Computed values

Calculations on GeSe$_{4}$Sn (C2/c) with r2SCAN (remark: doubtful: it includes the strain energy of another functional's geometry) yield an energy of formation of -0.28 eV/atom.
Calculations on the neutral point defect $\mathrm{V_{Br}}$ in AsBrCd$_{3}$Cl$_{2}$ (Pm) (28-atom host supercell) with r2SCAN yield a mean outward shift of the defect site's first shell of neighbours of 0.325 Å and a largest shift of a host atom of 0.465 Å.
With r2SCAN+D3(BJ), we obtain for double perovskite La$_{2}$LiO$_{6}$Ru (remark: not the ground state) a largest spin moment on one atom of 1.744 μB. Experiment gives it an ordered moment of 2.2 μB (for Ru, give or take 0.2, by neutron diffraction).
With r2SCAN, we obtain for CoPtNi3Al3 (P4mm) a volume of 11.9 Å³/atom.
With PBEsol, we obtain for the point defect $\mathrm{Mo_{Y}}$ in A-type O$_{3}$Y$_{2}$ (1 out of 12) (remark: doubtful: two programs disagree under PBEsol) a largest spin moment on one atom of 2.294 μB.
With r2SCAN-L, we obtain for the point defect $\mathrm{Sb_{Si}}$ (site 5 of 7) in GeSi$_{15}$ (R3) (1 out of 30) (remark: doubtful: it includes the strain energy of another functional's geometry) a substitution energy of 0.71 eV.
With HSE06, we obtain for a (10-10) film of La3In2Ge (about 9 Å thick (on the ordered crystal's own axes), with Mg for the outermost In) (remark: doubtful: the run may have ended in a false, metastable or unconverged electronic or spin state) a work function of 3.17 eV.
With optB88-vdW, we obtain for the Mn$_{4}$Nb$_{5}$W(110) surface (P4/mmm) (slab thickness = 8.7 Å) a net moment of 0.38 μB/atom.